Compound & Space group & Theory & Result & expt. \\
\hline
Na2HfO3 & C2/m & HSE & computed minimum vertical gap between the valence and conduction bands 6.38 eV & - \\
ZnGeTe$_2$ & I$\bar{4}$2d, #122 & r2SCANh & computed minimum vertical gap between the valence and conduction bands 1.68 eV; computed band gap including spin-orbit coupling 0.92 eV; density 4.94 g cm⁻³; energy relative to competing phases 223 meV/atom & - \\
alpha-SnSe & Pnma & HSE & computed minimum vertical gap between the valence and conduction bands 1.43 eV; density 5.89 g cm⁻³; energy relative to competing phases -101 meV/atom & smallest direct gap = 1.06 eV (orthorhombic layered, single crystal, 300 K, spectroscopic ellipsometry), density = 6.18 g/cm³ (orthorhombic) \\
LiNbO2 & P63/mmc & HSE & computed minimum vertical gap between the valence and conduction bands 2.41 eV; computed band gap including spin-orbit coupling 2.34 eV & - \\